Calculated properties

Within DFT (PBEsol), Al3As3InSb (space group Cm) is found to have an average Sb-site bond length (4 nearest neighbors) of 2.669 angstrom. Within DFT (PBE), CuO6SbSr2 (space group Fm-3m) is found to have a theoretical bandgap of 0.00 eV. Within RPBE, GaKSe2 (space group I-42d) ((001) in-plane biaxial strain of +2.4%) is found to have an E(ε) − E(0) of 5.504 meV per atom and an average in-plane stress (tensile positive) of 0.961 GPa. In the lab, Ti (P63/mmc) shows a bulk modulus of 107.3 GPa (300 K). Ti (space group Fm-3m) was studied in DFT (PBE), where its K0 equals 110 GPa. Al2AsSb (space group P-4m2) was studied in MACE-MPA-0 (machine-learned potential), where its softest optical mode frequency at q = 0 (negative if unstable) equals 81.50 1/cm. In2AlGaO6 (space group Cm) (+0.75% biaxial strain in the (001) plane) was studied in DFT (PBEsol), where its longest O bond length in the first coordination shell equals 1.873 angstrom and its out-of-plane strain ε⊥ for the (001) orientation equals -0.497 %. In the lab, Al2Pt (Fm-3m) shows a volume of 17.20 Å³/atom (diffraction). Within WC, Al2Pt (space group P4/mmm) is found to have a V/N of 17.5 Å³/atom. Within DFT (PBEsol), Na3AlP2 (space group C2/c) (-1.5% biaxial strain in the (001) plane) (remark: doubtful: it relaxed to a cell whose proportions differ from the given one's by over 8%) is found to have a directionally averaged hole effective mass (harmonic mean) of 1.471 m₀, an E(ε) − E(0) of 2.134 meV per atom and an average in-plane stress (tensile positive) of -0.825 GPa. Within RPBE, InGaAl2O6 (space group Cm) (remark: doubtful: it includes the strain energy of another functional's geometry) is found to have a formation energy per atom of -2.07 eV atom⁻¹. Within PBEsol+SOC, CGeSi2 (space group P-4m2) is found to have an electronic density of states near the Fermi level (within about 0.2 eV) of 0.221 states/eV per atom and a Fermi velocity averaged over the Fermi surface of 5.214 10⁵ m/s. B2CNi2Y (space group I4/mmm) (15 GPa) was studied in DFT (PBE), where its relative volume variation equals -6.816 %. Within DFT (PBE), TiAgAl2 (space group Fm-3m) is found to have a net spin moment of 0.18 μ_B/atom. Within PET-OMat-S (machine-learned potential), wurtzite MgS is found to have a stiffness matrix element C44 of 18.27 GPa, a ν_VRH of 0.354, a longitudinal wave velocity of the polycrystalline aggregate of 6.226 km/s, a transverse elastic wave velocity in the polycrystal of 2.957 km/s and an elastic-constant Debye temperature TD of 347.9 K. Within HSE03, Co2O4Ta (space group Imma) is found to have a maximum local spin moment of 2.461 μ_B. Ni4GeSi (space group C2/m) (on the lattice of Pt4GeSi) was studied in DFT (PBEsol), where its mean nearest-neighbour distance equals 2.440 angstrom and its average Ni-site bond length (10 nearest neighbors) equals 2.723 angstrom. Ta3NbS7Se (space group P3m1) was studied in PBE+D3(BJ), where its V/N equals 18.7 Å³/atom. Cd2SeTe (space group P-6m2) (1.5 GPa) was studied in DFT (PBE), where its V/N equals 25.7 Å³/atom. Within PET-MAD-S 1.6 (machine-learned potential), NbGa3 (space group I4/mmm) is found to have a softest optical mode frequency at q = 0 (negative if unstable) of 92.67 1/cm. 24R-CSi (uniaxial [0001] strain of +1.5%, laterally clamped) was studied in Tersoff (force field), where its E(ε) − E(0) equals 3.607 meV per atom and its uniaxial stress σ (positive in tension) equals 7.761 GPa. GeSiN2O (space group P1) (P1 order with 71% unlike pairs) was studied in PBEsol+D3(BJ) (remark: doubtful: it includes the strain energy of another functional's geometry), where its energy per atom referenced to the Cm atomic arrangement equals 0.405 meV per atom. InGaSeTe (space group P-6m2) was studied in PBE+D3(BJ), where its V/N equals 29.6 Å³/atom. Au2Cl3 (space group R-3c) was studied in DFT (PBEsol), where its V/N equals 22.7 Å³/atom. Co2O3Zn (space group C2/m) (FM ordering) was studied in DFT (PBE), where its V/N equals 9.8 Å³/atom. Within optB88-vdW, B1 CTa is found to have an electronic density of states near the Fermi level (within about 0.2 eV) of 0.321 states/eV per atom and a Fermi velocity averaged over the Fermi surface of 9.484 10⁵ m/s. Lu2MoN2O2 (space group P-6m2) (2.5 GPa) was studied in HSE06 hybrid DFT, where its maximum local spin moment equals 0.799 μ_B. MgO4Zn3 (space group P3m1) was studied in DFT (PBE), where its formation energy per atom equals -1.74 eV atom⁻¹. Within HSE06@PBE, Al5InO12W (space group P1) is found to have a theoretical bandgap of 4.73 eV. Within r2SCAN meta-GGA, NV (space group P6_3/mmc) (remark: without LO-TO splitting) is found to have a highest phonon wavenumber at q = 0 (without LO–TO splitting) of 600 1/cm. Measurements on SiO2 (phase not stated) find a formation enthalpy of -910.7 kJ/mol (298 K). Within DFT (PBE), SiO2 (space group C2) (remark: doubtful: it includes the strain energy of another functional's geometry) is found to have a formation energy per atom of -2.76 eV atom⁻¹. As measured, O2Ti (anatase, I41/amd) has a smallest direct gap of 3.98 eV (experiment quoted from earlier work). O2Ti (space group Fd-3m) was studied in HSE06 hybrid DFT, where its theoretical smallest valence-to-conduction band gap at the same k-point equals 4.965 eV. Cr3SnO8 (space group C2/m) (at 6 GPa) was studied in DFT (PBEsol), where its longest Sn bond length in the first coordination shell equals 2.044 angstrom and its relative volume variation equals -2.469 %. Ba2O6PbZr (space group P4/mmm) was studied in DFT (PBE), where its V/N equals 15.7 Å³/atom.